Calculated properties

Within MACE-MPA-0 (machine-learned potential), NbTaVC3 (I4mm) is found to have a mean atomic volume of 11 Å³ per atom.
CsAg3Se2 (C2/m) was studied in DFT (r2SCAN), where its mean atomic volume equals 26 Å³ per atom. In experiments on it, the volume is 26.02 Å³/atom (diffraction).
HfSi3Ge3C7 (Cm) was studied in DFT (r2SCAN), where its mean atomic volume equals 12 Å³ per atom.
AsP (R-3m) was studied in rVV10, where its mean atomic volume equals 21 Å³ per atom.
Within hybrid DFT (HSE06), germanium monoselenide (P6_3/mmc) is found to have a mean atomic volume of 23 Å³ per atom. In the lab, GeSe (Pnma) shows a volume of 22.91 Å³/atom (diffraction).
CoMn3 (P6_3/mmc) was studied in MEAM (force field), where its mean atomic volume equals 12 Å³ per atom.
Zn2PbSiAs4 (Fmm2) was studied in PET-OMat-S (machine-learned potential), where its mean atomic volume equals 25 Å³ per atom.
FeSi4P4 (P1) was studied in DFT (PBEsol), where its mean atomic volume equals 16 Å³ per atom.
Within hybrid DFT (HSE06), Mg2AlNb6C3 (Cm) is found to have a mean atomic volume of 15 Å³ per atom.
Within EAM (force field), PdPtCo3 (R3m) is found to have a mean atomic volume of 13 Å³ per atom.
In5PdY3 (P-62m) was studied in MACE-MPA-0 (machine-learned potential), where its mean atomic volume equals 25 Å³ per atom.
Within r2SCAN+rVV10, Sr6NiPt (P312) is found to have a mean atomic volume of 41 Å³ per atom.